Simulation summary

rutile SnO2 in P42/mnm by DFT (LDA) -> calculated minimum vertical band gap 0.596 eV [experiment: band gap = 3.5 eV (approximate)]
Sn2Mo2SSe7 in P3m1 by rev-vdW-DF2 -> lattice parameter a 3.471 Å, c lattice constant 26.01 Å
Ag4GeCS6 in Cm, no. 8 by DFT (LDA) (remark: doubtful: it includes the strain energy of another functional's geometry) -> energy relative to the composition-weighted average of Ag2GeS3 and Ag2CS3 in their Cmc21 forms 72.70 meV per atom
FeNiB2 in Pmn21, no. 31, (100) facet, 6.1 Å film by DFT-PBEsol (remark: doubtful) -> work function 5.17 eV
InGaPAs in P3m1, no. 156, Cd incorporated on the In sublattice (next to 3 As and 1 P), 1 in 8 by DFT-PBE (remark: doubtful: it includes the strain energy of another functional's geometry) -> substitution energy E_sub 0.61 eV
InAl2AsSb2 in Cm, no. 8, (010) facet, 8.7 Å film by DFT-PBE -> E_vac − E_CBM 3.93 eV
MgZnO2 in R-3m, neutral Mg-on-Zn antisite, 64-atom cell, from the pure elements by SevenNet-l3i5 (machine-learned potential) -> E_f -2.82 eV
KMgAs in P63mc, no. 186, (11-20) facet, 4.5 Å film by revPBE+D3 (remark: doubtful: it includes the strain energy of another functional's geometry) -> surface formation energy 0.60 J m⁻²
InSbSe3, neutral Se-on-Sb antisite in a sheet, 20-atom cell, from the pure elements by DFT-r2SCAN (remark: doubtful: it includes the strain energy of another functional's geometry) -> E_f 1.61 eV
GeSb2SeTe3 in R3m by DFT-HSE06 (remark: doubtful: the k-points may have missed a band edge, or a crossing of bands) -> calculated VBM–CBM gap 0.32 eV
chalcopyrite LiInTe2, (110) facet, 9.2 Å film by DFT (LDA) -> E_vac − E_CBM 4.24 eV
OsSbS in P21/c, no. 14 by DFT-HSE06 -> calculated minimum vertical band gap 2.135 eV [experiment: band gap = 1.2 eV (powder, 300 K, handbook value)]